Simulation summary

At the DFT-HSE06 level, Cu₄Fe₂O₅ [No. 5] shows an atomic volume of 14.4 Å^3/atom.

According to DFT-r2SCAN, Ca₂SiO₄ [No. 55] has an atomic volume of 11.0 Å^3/atom. In the lab, Ca2SiO4 (P21/c) shows a volume of 12.32 Å³/atom (diffraction).

At the DFT-r2SCAN level, ZrMo2O5 [P1] shows an atomic volume of 12.6 Å^3/atom.

According to DFT-r2SCAN, ScFeGeTe [No. 156] has an atomic volume of 22.9 Å^3/atom.

At the DFT-r2SCAN level, Cr₃AlC₂ [No. 194] shows an atomic volume of 10.9 Å^3/atom.

According to r2SCAN+rVV10, Mn₃CoSb₅ [No. 36] has an atomic volume of 20.8 Å^3/atom.

At the DFT-r2SCAN level, AgAlO₂ [No. 10] shows an atomic volume of 14.6 Å^3/atom. Experimentally, AgAlO2 (P63/mmc) has a volume of 11.09 Å³/atom (diffraction).

According to r2SCAN+rVV10, AuGaTiS₄ [No. 2] has an atomic volume of 23.1 Å^3/atom.

According to r2SCAN+U, Bi₂₅FeO₄₀ [No. 195] has an atomic volume of 16.3 Å^3/atom.

According to DFT-r2SCAN, Ba3Sr4Hf6V2As2O17 [I4/mmm] has an atomic volume of 15.2 Å^3/atom.

At the r2SCAN+rVV10 level, RhTaMoO₇ [No. 186] shows an atomic volume of 13.5 Å^3/atom.

According to DFT-r2SCAN, Cr3Zn2N [P4132] has an atomic volume of 12.0 Å^3/atom.

At the DFT-r2SCAN level, PtSe [No. 131] shows an atomic volume of 21.6 Å^3/atom.

At the DFT-r2SCAN level, Y₃Co₆Al₂ [No. 229] shows an atomic volume of 16.1 Å^3/atom.

According to DFT-r2SCAN, TiSi₂N₄ [No. 62] has an atomic volume of 11.3 Å^3/atom.

At the DFT-r2SCAN level, B₃NO₆ [No. 5] shows an atomic volume of 17.9 Å^3/atom.

According to DFT-r2SCAN, BaMg₂In₂N₄ [No. 164] has an atomic volume of 15.4 Å^3/atom.

At the DFT-r2SCAN level, TcAu₂Tl₅ [No. 150] shows an atomic volume of 26.1 Å^3/atom.

According to DFT-r2SCAN, Cs₅Ca₁₀Br₂Cl₂F₂₁ [No. 63] has an atomic volume of 18.5 Å^3/atom.

According to DFT-r2SCAN, FeOsO₄ [No. 113] has an atomic volume of 10.5 Å^3/atom.

According to r2SCAN+rVV10, V2MoS6 [P63/mcm] has an atomic volume of 17.4 Å^3/atom.

At the DFT-r2SCAN level, ordered Sc₀.₈Al₀.₂N [No. 31] shows an atomic volume of 11.2 Å^3/atom.

According to r2SCAN+rVV10, Au₂O₃Se₃S [No. 1] has an atomic volume of 19.4 Å^3/atom.

According to HSEsol, CuO [Cccm] has an atomic volume of 9.5 Å^3/atom. Experiment gives CuO (C2/c) a volume of 10.13 Å³/atom (diffraction).